Calculated properties

1. InNbP2Cl2 [P2/m]: vdW-DF-C09 (remark: doubtful) mean density of states in a window of roughly ±0.2 eV centred on E_F 0.502 states/eV per atom
2. tetragonal SnGe [No. 119]: LDA mean density of states in a window of roughly ±0.2 eV centred on E_F 0.461 states/eV per atom
3. SnSi4C2Ge3 [Cm], +2% uniaxial strain along [001]: MS2 mean density of states in a window of roughly ±0.2 eV centred on E_F 0.035 states/eV per atom
4. InGaNAs [R3m]: r²SCAN+rVV10 mean density of states in a window of roughly ±0.2 eV centred on E_F 0.308 states/eV per atom
5. tetragonal Sr2MoMnO6 [No. 123]: PBEsol+U mean density of states in a window of roughly ±0.2 eV centred on E_F 0.226 states/eV per atom, near-E_F spin polarization 83.95 %, largest on-site spin moment 3.651 μB; vs observed: Sr2MoMnO6 (P21/c): ordered moment 4.17 μB (for Mn, 1.8 K, neutron powder diffraction)
6. tetragonal HfRuMoN3 [No. 107], external pressure of 4 GPa: PW91 mean density of states in a window of roughly ±0.2 eV centred on E_F 0.787 states/eV per atom
7. tetragonal Ag3In2Sn [No. 123], uniaxially strained by +2.25% along [100]: LAK mean density of states in a window of roughly ±0.2 eV centred on E_F 0.339 states/eV per atom
8. rock salt LaS: r2SCAN mean density of states in a window of roughly ±0.2 eV centred on E_F 0.545 states/eV per atom, Fermi velocity averaged over the Fermi surface 7.352 10⁵ m/s